First-principles data

compound, symmetry, system, experimental value, functional, remark, result
adsorption system SiH3OC(CH3)(CHC(CH3)(O)) on molybdenum (111), -, -, -, detailed balance with unit sticking on RPBE//rev-vdW-DF2, "the same calculation in rev-vdW-DF2 missed its lab check on binding energies; a lower, chelated state may have been missed", log10 of the desorption rate constant in s⁻¹ (200 °C) -0.1; log10 of the desorption rate constant in s⁻¹ (300 °C) 3.3; log10 of the desorption rate constant in s⁻¹ (400 °C) 5.7
gas-phase ion-pair formation e⁻ + tBu-amd → CH3CNC(CH3)3⁺ + NtBu⁻ + e⁻, -, "parent molecule: the neutral radical of the N,N'-di-tert-butylacetamidinato ligand", -, r2SCAN-D4//ωB97X-D3(BJ), not checked against measurements, thermochemical threshold energy at 0 K 8.15 eV
amorphous SiO2 with 4.1 OH per nm², -, "band of the torsion of OH bonded to Si (mixed with the bend of OH bonded to Si; the higher in wavenumber of 2 such; one mode per cell) at the reacting site after the step O-SiHCl2* + H2O → O-SiHCl(OH)* + HCl (earlier: SiHCl3 binds at O-H and loses Cl as HCl), 1.5 nm² cell", -, rev-vdW-DF2, "such values missed their lab check in r2SCAN+rVV10; one small patch, and a learned potential made the glass; the product may have lower forms", harmonic wavenumber 817 cm-1
AlMe3 on H-terminated Si(100)-(2×1) with one H per dimer atom, -, "not dissociated, surface concentration 0.85E14 cm-2", -, HSE06-D3//r2SCAN+rVV10, not checked against measurements, adsorption energy (against half a free Al2Me6 molecule) -0.11 eV
rutile polymorph of TiO2, -, "monodomain epitaxial (111) film, misfit strain +1%, C2/c symmetry, a ≤ b in the ideal rutile setting, at 0 K and constant strain", -, DFT-LDA, the same calculation in r2SCAN+rVV10 missed its lab check; its symmetry isn't settled; undoped rutile TiO2 comes out much too soft, permittivity between fields of ±1 MV/cm (normal to the film) 253; polarization induced by 1 MV/cm (normal to the film) 22.30 μC/cm²; energy density stored at 1 MV/cm (normal to the film) 9.72 J/cm³
two paired substitutional Sc on Al sites at the 180° domain boundary on the (10-10) plane in wurtzite AlN, -, "IDB*-type inversion domain wall (zigzag), defect in the 0 charge state at (0.333, 0.667, 0) and (-0.667, -0.333, 0) of the non-polar reference cell, areal defect density 1/93 Å⁻², flat-wall migration", -, PBEsol on r2SCAN+rVV10 geometries, not checked against measurements, highest overall climb for the wall to pass the defect (easier direction) 2.947 eV; highest overall climb for the wall to pass the defect (harder direction) 2.970 eV; barrier for the same area of wall without the defect 2.868 eV
amorphous InGaZnO4 cooled from the melt at 3 K/ps, -, "O atom (bonded to 2 In and 2 Zn; 3.67 Å from the defect) at an O vacancy holding one H (charge -1; as H on metal; the missing O was bonded to 3 In; nearest metals In at 1.6 Å, In at 2.1 Å, In at 2.2 Å, Ga at 2.9 Å and Ga at 3.5 Å)", -, r2SCAN meta-GGA, "such values missed their lab check; a learned potential made the glass; metals trap two of the electrons, and in HSE06 such forms are almost never as stable as charge +1; the sign means little, as η is near 1", quadrupole coupling C_Q of ¹⁷O 1.69 MHz; field-gradient asymmetry η 1
CuHf2Ge4, Cmcm, "cell edges c, a, b in order of increasing length", "a = 3.758, b = 32.94, c = 3.749 Å (diffraction, on the paper's own axes)", r2SCAN meta-GGA, -, lattice constant a 3.772 Å; lattice constant b 33.247 Å; lattice constant c 3.755 Å
initially clean amorphous HfO2 with 0.8 O atoms per nm² replaced by S, -, lateral cell area of 1.20 nm², -, r2SCAN+rVV10, one patch of a glass that a learned potential made, mean Bader charge (added S bonded to 3 Hf) -1.23 e; mean S-Hf bond length (added S bonded to 3 Hf) 2.637 Å
2H-MoTe2, P63/mmc, Ru on Mo's site, -, DD-RSH-CAM, less sure for a partly filled d or f shell; a lower state may be missing, transition level above valence band (0/-1) 0.80 eV; transition level below conduction band (0/-1) 0.34 eV
an isolated pair of neutral Mg and Tc atoms, -, "lowest electronic state found, spin-unrestricted", -, scalar-relativistic CCSD(T), unlike r2SCAN's, net number of unpaired spins (0.6 Å apart) 3; net number of unpaired spins (2.2 Å apart) 5
"F2 adsorbed on Ru(0001), with a quarter layer of O in hcp hollows (2×2)", -, "coverage 0.99 per nm², reacted: split into 2 × F (on Ru), 1 F-F bond opened", -, vdW-DF2, -, shortest bond from adsorbate F to surface Ru 1.97 Å
α-silicon nitride, -, point defect Ti(i), -, HSE06 hybrid DFT, a lower state may be missing; less sure for a partly filled d or f shell; the host's gap may be too narrow; this method missed its lab check, transition level above valence band (+3/+2) 0.48 eV; transition level below conduction band (+3/+2) 5.65 eV; transition level above valence band (+2/+1) 3.70 eV; transition level below conduction band (+2/+1) 2.43 eV; transition level above valence band (+1/0) 4.58 eV; transition level below conduction band (+1/0) 1.55 eV
a 5-atom Ta cluster on Ir(111), -, "lowest form found, unreacted with the surface", -, RPBE, the same calculation in r2SCAN+rVV10 missed its lab check; rests on an intact structure that is metastable against reacting with the surface, energy to detach one atom as an isolated adatom -0.10 eV
"hydroxylated monoclinic ZrO2(-111), with 4.5 bridging OH per nm²", -, "MoO2Cl2 adsorbed, 1.33 nm² cell", -, r2SCAN+rVV10, includes a rearrangement of the surface, shortest distance from the molecule's Mo to the surface's O 2.00 Å; shortest distance from the molecule's O to the surface's Zr 2.25 Å; shortest distance from the molecule's Cl to the surface's Zr 2.89 Å; elongation of the molecule's most stretched Mo-Cl bond on adsorption 14 %; net Bader charge of the adsorbed molecule -0.31 e
regular Si-O bond near the a-SiO2/a-InGaZnO4 interface, -, "0.4 Å into the amorphous InGaZnO4 from interface 1, total charge 0, reaction: among the atoms of Si-O + a free H atom, a step that breaks In-O, In-O and Zn-O and forms In-O, Zn-O, Zn-O and O-H", -, r2SCAN+rVV10, one path at one site in one model; a more direct path may be much lower; not checked against measurements, forward barrier 0.24 eV
Ge–H bond oxidation in GeH(GeH3)2-H (germanium cluster model) by aqueous H2SO5, -, "extra explicit H2O: 3, etchant: 1 M and preassociated, oxidation: single-step", -, ωB97M-V/SMD//B3LYP-D4, "this method missed its lab check; B3LYP-D4 and ωB97M-V disagree, so the saddle may be misplaced; probably too high, as this functional overestimates saddles with a long O-O bond; ωB97M-V's barriers for Ge and SiGe are far above those from measured etch rates", gas-phase electronic part of the Gibbs energy barrier at 25 °C 88.6 kJ/mol; continuum solvation part of the Gibbs energy barrier at 25 °C -10.5 kJ/mol; zero-point part of the Gibbs energy barrier at 25 °C -6.5 kJ/mol; thermal enthalpy part of the Gibbs energy barrier at 25 °C 2.5 kJ/mol; entropic (-TΔS) part of the Gibbs energy barrier at 25 °C 48.9 kJ/mol
amorphous In-Ga-Zn oxide (In:Ga:Zn = 1:1:2), -, "Zn atom (neighbours O at 1.93, 1.94 and 1.99 Å; H at 1.72 and 1.90 Å; nearest metal Ga at 2.91 Å; 1.72 Å from the defect) at an O vacancy holding two H (charge 0; as two H on metals; the missing O was bonded to 2 In and 2 Zn; nearest metals Zn at 1.8 Å, In at 2.2 Å, In at 2.4 Å, Zn at 3.0 Å and Ga at 3.4 Å)", -, r2SCAN ΔSCF, not checked against measurements; a learned potential made the glass, core-level Zn 2p binding-energy shift (relative to its element's mean in the defect-free film) -0.56 eV
cubic diamond (carbon), -, "H(i)-C(i) associate, net charge +1 e", -, r2SCAN meta-GGA, such values missed their lab check, "initial-state C 1s binding-energy shift from the perfect crystal (one atom 0.5 Å from the defect's centre) -0.99 eV; initial-state C 1s binding-energy shift from the perfect crystal (one atom 1.5 Å from the defect's centre) 1.59 eV; initial-state C 1s binding-energy shift from the perfect crystal (mean over 2 atoms 1.6 Å from the defect's centre) 0.92 eV; initial-state C 1s binding-energy shift from the perfect crystal (mean over 2 atoms 1.9 Å from the defect's centre) 0.88 eV; initial-state C 1s binding-energy shift from the perfect crystal (one atom 2.0 Å from the defect's centre, the lower in value of 2 sorts there) 1.08 eV; initial-state C 1s binding-energy shift from the perfect crystal (one atom 2.0 Å from the defect's centre, the higher in value of 2 sorts there) 1.28 eV"
cadmium sulfide, P6_3mc, "intrinsic I2 fault on the (0001) plane, image separation of 47 Å", -, r2SCAN meta-GGA, not checked against measurements, calculated band gap narrowing 0.023 eV; valence band edge relative to the perfect crystal's 0.006 eV; conduction band edge relative to the perfect crystal's -0.017 eV
wurtzite Al0.67Sc0.33N with Ga on 16.7% of the cation sites, -, "(0001) film at +1% biaxial strain, one quasi-random Al24Sc16Ga8N48 cell", -, GGA-PBEsol, the same calculation in HSE06 missed its lab check, calculated band gap (counting any defect levels) 3.0 eV
clean Si0.75Ge0.25(001) surface with (2×1) periodicity, -, "reaction GeH4(g) → GeH3* + H* (dissociative adsorption) at the two atoms of one dimer (bare Si and bare Si), 2.41 nm² slab cell", -, transition-state theory on HSE06-D3(BJ)//r2SCAN+rVV10, r2SCAN+rVV10 missed its lab check on barriers; one random arrangement of the alloy, "log10 of the rate of crossing the barrier in s⁻¹ (from the gas at 1 Torr, per free site, 400 °C) 3.5; log10 of the rate of crossing the barrier in s⁻¹ (from the gas at 1 Torr, per free site, 600 °C) 3.4; log10 of the rate of crossing the barrier in s⁻¹ (from the gas at 1 Torr, per free site, 800 °C) 3.4; log10 of the rate of crossing the barrier in s⁻¹ (from the gas at 1 Torr, per free site, 1000 °C) 3.4; log10 of the rate constant of crossing the barrier in s⁻¹ (from the adsorbed state, 400 °C) 8.5; log10 of the rate constant of crossing the barrier in s⁻¹ (from the adsorbed state, 600 °C) 9.4"
wurtzite ZnO, -, "B substitutional on Zn, at the chemical-potential limit giving the lowest formation energy, Δμ(B) = -1.73 eV, Δμ(Zn) = 0 eV (elemental references)", -, r2SCAN with HSE06 band edges + a hydrogenic model with r2SCAN's band mass, not checked against measurements, formation energy with Fermi level at valence band top (charge 0) 1.03 eV
gaseous NiOBr, -, name: bromooxonickel, -, ωB97M-V without VV10//ωB97X-D3(BJ), -, dipole moment 0.71 D